Simulation summary

SrGeNb2O8 (C2/m), ε_biax = -1% in the (001) plane
functional: PET-OMAD-S (machine-learned potential)
wavenumber of the lowest-lying optical phonon at the Brillouin zone centre (negative if imaginary): 55.20 cm-1

MgZnSn2As4 (I-4)
functional: PET-OMat-S (machine-learned potential)
V/N: 27.5 Å^3/atom

chalcopyrite ZnSiP2, pressurized to 10 GPa
functional: r²SCAN
remark: without LO-TO splitting
maximum zone-center phonon frequency (no LO-TO splitting): 547 cm-1
experiment: ZnSiP2 (I-42d) at ambient pressure: highest zone-centre phonon 494 cm⁻¹ (optical phonon spectroscopy)

BeHg4S3Te2 (R3m)
functional: GGA-PBEsol
wavenumber of the lowest-lying optical phonon at the Brillouin zone centre (negative if imaginary): 13.14 cm-1

Fe4HfSi3 (P4/mmm)
functional: r²SCAN
remark: without LO-TO splitting
maximum zone-center phonon frequency (no LO-TO splitting): 453 cm-1

Nb4InC2Se (P-6m2)
functional: GGA-PBEsol
wavenumber of the lowest-lying optical phonon at the Brillouin zone centre (negative if imaginary): 76.79 cm-1
phonon-limited basal-plane resistivity at 300 K: 16.70 μΩ cm
phonon resistivity ρph parallel to c at T = 300 K: 83.06 μΩ cm
electron-phonon coupling constant λ: 0.390
electron mean free path at 300 K: 6.610 nm

BiTeF (R-3m)
functional: HSE
wavenumber of the lowest-lying optical phonon at the Brillouin zone centre (negative if imaginary): -141.3 cm-1

Mg2YSi2 (P4/mmm), +1.6% biaxial (001) strain at constant perpendicular cell length
functional: mBEEF
density of states N(E) averaged over approximately EF ± 0.2 eV: 0.290 states/eV per atom
E_strain: 5.430 meV/atom
avg. in-plane stress (+ = tension): 2.768 GPa

moissanite-6H (SiC), ε_biax = -0.5% in the (10-10) plane
functional: GGA-PBEsol
static k value: 10.6
experiment: unstrained SiC (6H, P63mc): static permittivity 9.6 (298 K)

BeZn3S4 (R3m), +2.4% uniaxial strain along [1-100], other dimensions held
functional: GGA-PBEsol
calculated smallest direct gap: 2.398 eV

TaNbC (Cm)
functional: HSE
bulk modulus: 278 GPa

Sc4HfTiIr6 (C2/m), ε_biax = -0.5% in the (100) plane
functional: r²SCAN
wavenumber of the lowest-lying optical phonon at the Brillouin zone centre (negative if imaginary): 60.12 cm-1